[PBE+D3(BJ)] WMo2S6 (space group Cm), +1.5% uniaxial strain along [010]: energy relative to the unstrained cell = 2.482 meV/atom, uniaxial stress, positive in tension = 3.149 GPa
[DFT (PBEsol)] ReMoO6 (space group P4212, tetragonal), (100) biaxial strain, ε = -2%: lattice constant c = 7.451 Å, density = 6.036 g/cm³, mean distance to the nearest neighbour = 1.869 Å, shortest distance from Re to its first shell of neighbours = 1.843 Å, longest distance from Re to its first shell of neighbours = 1.881 Å, strain normal to the (100) plane = 0.569 %
[DFT (PBEsol)] Cs2CuF6 (space group Fm-3m, cubic), (001) biaxial strain, ε = -3% (remark: doubtful): energy relative to the unstrained cell = 1.035 meV/atom
[PET-OMat-S (machine-learned potential)] VB (space group Fm-3m), -2.25% uniaxial strain along [110]: energy relative to the unstrained cell = 4.419 meV/atom, uniaxial stress, positive in tension = -6.628 GPa
[DFT (PBE)] In2GaSb3 (space group P3m1, trigonal), uniaxially strained by -3% along [0001], zero transverse strain: density of states within about 0.2 eV of the Fermi level = 0.034 states/eV per atom, energy relative to the unstrained cell = 7.729 meV/atom, uniaxial stress, positive in tension = -2.441 GPa
[r²SCAN+D4] silica (space group P6222, hexagonal): computed smallest direct gap = 6.491 eV; vs experiment: SiO2 (P42/mnm): optical gap = 8.75 eV (single crystal, 290 K, optical absorption threshold)
[PET-OMat-S (machine-learned potential)] fluorite-type SnO2 (space group Fm-3m): volume = 11.4 Å³ per atom; vs experiment: SnO2 (P42/mnm): volume = 11.92 Å³/atom (diffraction)
[DFT (LDA)] SnSi3C4 (space group P-43m): formation energy = 0.10 eV per atom